DFT results

crystal, symmetry, theory, bulk modulus [GPa], measured
zinc-blende scandium mononitride, -, optB86b-vdW, 146, "ScN (Fm-3m): bulk modulus = 221 GPa (powder, synchrotron XRD in a diamond anvil cell to 53.9 GPa)"
Sc2AlN3, C2/m, PET-OMAD-S (machine-learned potential), 214, -
cubic perovskite CsF3Hg, -, DFT (PBEsol), 57, -
β-LiPb, -, revPBE+D3(BJ), 39, -